BaSrTi₂O₆ (Fm3̄m); BEEF-vdW; mean atomic volume 12.7 Å^3/atom
Fe₂MnGa (Fm3̄m); LAK; theoretical bandgap energy 0.00 eV
B1 MgO; revPBE; high-frequency dielectric constant ε∞ 3.25; vs experiment: electronic permittivity 2.95 (square of refractive index)
NdGaO3 (Pnma); LAK; speed of sound for longitudinal waves 6.35 km/s; speed of sound (shear) 3.45 km/s; ΘD 499 K; vs experiment: Debye temperature 514.2 K (77 K, from elastic constants, ultrasonic elastic constants)
HoIr (Pm3̄m); r2SCAN+D3 (remark: in its own antiferromagnetic order; 4f moments left out); net spin moment 0.00 Bohr magnetons per atom
Ni₃P (I4̄); BLYP; mean atomic volume 11.6 Å^3/atom; vs experiment: volume 10.98 Å³/atom (diffraction)
orthorhombic perovskite NaOsO₃; HSEsol; theoretical bandgap energy 1.63 eV; vs experiment: band gap 0.1 eV (extrapolated to 0 K, by optical conductivity)
Pb₃(B₃O₇)(NO₃) (Pnma), r2SCAN-optimized structure; an optimally tuned hybrid with spin-orbit coupling; theoretical bandgap energy 5.43 eV